Calculations on Li₂Br₃ (lithium bromide) (space group R-3c) with GGA-PBEsol yield a heat of formation of -1.21 eV/atom.

With r²SCAN, we obtain for TaWAl₁₀ intermetallic (space group P312) (under uniaxial strain of +1.2% in the [11-20] direction) a volume of 15.6 Å³ per atom.

Measurements on unstrained Sb2Se2Te (hexagonal, R-3m) find a = 4.12, c = 29.5 Å (single crystal, approximate, end of single-phase solid solution range). Calculations on Sb₂Se₂Te (space group R-3m) (+3% (0001) biaxial strain) with PBE+D3(BJ) yield an a of 4.232 Å, a c-axis length of 27.62 Å, a crystal density of 6.151 g/cc, a mean nearest-neighbor separation of 2.908 Å, a minimum first-shell distance around Te of 3.157 Å and a longest Te–X distance (X = first-shell neighbor) of 3.157 Å.

Calculations on LaAuO₂ (lanthanum gold oxide) (space group R-3m) with revPBE+D3(BJ)+U (remark: without LO-TO splitting) yield a highest optical phonon frequency at Γ of 622 cm⁻¹.

Calculations on Ti4Cr3N7 (space group C2/m) with GGA-PBEsol yield an average distance from the Ti site to its 6 nearest neighbors of 2.082 Å.

Calculations on SnHgSTe (space group R3m) with PET-OMAD-S (machine-learned potential) yield a volume of 32.9 Å³ per atom.

Experimentally, SrZrO3 (Pnma) has a volume of 13.79 Å³/atom (diffraction). With LAK, we obtain for SrZrO₃ (strontium zirconium oxide) (space group R3m) a volume of 14.6 Å³ per atom.

Calculations on AsSbSeTe₂ (space group Imm2) with GGA-PBE yield a volume of 29.2 Å³ per atom.

Calculations on Br₂Cl₃F₃ (space group Cm) (+1.5% (001) biaxial strain) with PBE+D3(BJ) yield a longest Br–X distance (X = first-shell neighbor) of 2.575 Å and a strain perpendicular to the (001) plane of -1.036 %.

Calculations on FeCo₃Ni₂ intermetallic (space group P3m1) (in the FeCo₃Pd₂ lattice) with GGA-PBEsol yield a calculated E_gap of 0.00 eV.

Calculations on PbTi₂SnO₆ (lead titanium tin oxide) (space group P4/mmm) (1.5 GPa) with GGA-PBEsol yield a volume of 11.9 Å³ per atom.

Calculations on WMoN2 (space group P3m1) (+1% biaxial strain in the (0001) plane) with LDA yield a strain perpendicular to the (0001) plane of -0.571 %.

In the lab, unstrained CePtIn (P-62m) shows a band gap of 0 eV (a metal, no gap). With RPBE+SOC, we obtain for CePtIn intermetallic (space group P-62m) (+0.5% (0001) biaxial strain) a calculated E_gap of 0.00 eV.

Experiment gives CdCl2 (R-3m) a volume of 24.94 Å³/atom (diffraction). With r2SCAN+D3(BJ), we obtain for CdCl₂ (cadmium chloride) (space group R-3m) a volume of 24.7 Å³ per atom.

With SevenNet-l3i5 (machine-learned potential), we obtain for LiNa₂CuSe₂ (lithium sodium copper selenide) (space group P-6m2) (+1% biaxial strain parallel to (0001), zero out-of-plane strain) an E_strained − E_unstrained of 1.640 meV/atom and a mean in-plane normal stress in the tension-positive convention of 1.258 GPa.

Calculations on Tl₃AsS₃ (space group R3m) with GGA-PBEsol yield an electron effective mass m* of 0.31 mₑ.

With MACE-MPA-0 (machine-learned potential), we obtain for B2 RhAl (space group Pm-3m) a volume of 13.5 Å³ per atom.

With GGA-PBEsol, we obtain for Ag₃AuCu₂Sn₂ intermetallic (space group Pm) a volume of 16.9 Å³ per atom.

Calculations on ScGaN₂ (scandium gallium nitride) (space group P3m1) with GGA-PBEsol yield a VRH shear modulus G of 61.11 GPa, a Hill-averaged Young's modulus of 162.6 GPa, an elastic stiffness coefficient c11 of 259.8 GPa, an elastic stiffness coefficient c12 of 116.8 GPa and an elastic stiffness coefficient c13 of 118.4 GPa.

With GGA-PBE, we obtain for Ni3Sn2Sb2 (space group C2/m) (-3% uniaxial strain along [001]) a near-Fermi-level density of states (DOS, window half-width ≈ 0.2 eV) of 0.399 states/eV per atom.

With RPBE, we obtain for Hf₄Se₅Te₃ (space group Cm) (Cm atomic arrangement with 50% mixed pairs) (remark: doubtful: it includes the strain energy of another functional's geometry) a heat of formation of -1.07 eV/atom.

With rVV10, we obtain for Mg₄HfZrO₈ (magnesium hafnium zirconium oxide) (space group C2/m) a calculated smallest direct gap of 4.047 eV.

With vdW-DF-cx, we obtain for rock-salt CdO a VRH shear modulus G of 48.38 GPa, a Hill-averaged Young's modulus of 130.5 GPa, an elastic stiffness coefficient c11 of 216.2 GPa, an elastic stiffness coefficient c12 of 108.2 GPa and an elastic stiffness coefficient c44 of 44.93 GPa.

With GGA-PBEsol, we obtain for LiRuN (lithium ruthenium nitride) (space group P6₃mc) a heat of formation of -0.16 eV/atom.